formula & space group & system & method & remark & result & lab value \\
\hline
PtCuGa6 & P-6m2 & - & PBEsol & - & density 8.425 g/cm³; average nearest-neighbor distance 2.574 Å; lattice constant a 4.355 Å; unit cell dimension c 8.122 Å; ⟨d⟩ from the Pt site to its 11 NNs 2.759 Å & - \\
monoclinic GeBiTe2 & P2/m & ordered P2/m structure with 67% unlike-atom pairs & PBE & - & mean atomic volume 31.5 Å³/atom & - \\
orthorhombic Ba3LaBi2 intermetallic & Immm & - & PBEsol & - & DOS within ~0.2 eV of EF 1.050 states/eV per atom; shear modulus (VRH average) 15.04 GPa; E_VRH 38.23 GPa & - \\
rhombohedral InGaZnO4 (indium gallium zinc oxide) & R3m & +0.8% (0001) biaxial strain & r2SCAN+rVV10 & - & average electron effective mass 0.22 mₑ & unstrained InGaZnO4 (R-3m): electron mass 0.2 m_e (Seebeck coefficient against carrier density) \\
BAlN2 & P3m1 & - & HSE06@PBE & - & calculated direct band gap 6.272 eV & - \\
orthorhombic HfPtTi intermetallic & Pnma & pressure: 10 GPa & r2SCAN+D3(BJ) & - & DOS within ~0.4 eV of EF 0.742 states/eV per atom & - \\
orthorhombic HfTiO4 (hafnium titanium oxide) & Pmmm & ε_[010] = -0.75%, uniaxial & PBE & - & reciprocal of the direction-averaged inverse hole effective mass 2.250 mₑ; total energy per atom referenced to zero strain 0.884 meV/atom; uniaxial stress (tension positive) -2.929 GPa & - \\
TaZr3C2Ge2 & Cmm2 & - & SevenNet-0 (machine-learned potential) & without LO-TO splitting & highest Γ-point phonon frequency 666 cm⁻¹ & - \\
monoclinic Ge3Si3N8 & C2 & +2% (010) biaxial strain & LAK & - & calculated direct band gap 3.535 eV & - \\
tetragonal ScTaO4 (scandium tantalum oxide) & P-4m2 & pressure: 5 GPa & PBE & - & reciprocal of the direction-averaged inverse hole effective mass 1.131 mₑ & - \\
tetragonal KAlTe2 (potassium aluminum telluride) & I4/mcm & -2% (001) biaxial strain & BLYP+D3 & - & mean atomic volume 32.6 Å³/atom & - \\
Sc4InN5 & C2/m & - & r2SCAN+D3(BJ)-ATM & - & frequency of the lowest Γ-point optical mode (negative values denote imaginary frequencies) 134.5 cm⁻¹; direction-averaged optical dielectric constant 8.641; direction-averaged n(0) 2.939 & - \\
tetragonal Sn2CSi5 & P-42m & - & SCAN & - & DOS within ~0.2 eV of EF 0.185 states/eV per atom & - \\
orthorhombic HfVN2 (hafnium vanadium nitride) & Pmmm & -0.75% (001) biaxial strain & SevenNet-0 (machine-learned potential) & - & mean atomic volume 10.4 Å³/atom & - \\
rock salt HfN & - & - & PBEsol & - & density 14.12 g/cm³; average nearest-neighbor distance 2.245 Å; lattice constant a 4.490 Å; minimum pair distance r_min around Hf sites 2.245 Å & density 13.8 g/cm³, a = 4.51 Å (NaCl type, powder, 302 K, X-ray diffraction) \\
orthorhombic TiSiO4 & Cmmm & ε_[001] = +2%, uniaxial & PBE & - & lattice constant a 6.240 Å; b 6.337 Å; unit cell dimension c 2.861 Å; density 4.108 g/cm³; average nearest-neighbor distance 1.843 Å; distance from silicon to the closest atom in its first coordination shell 1.811 Å & - \\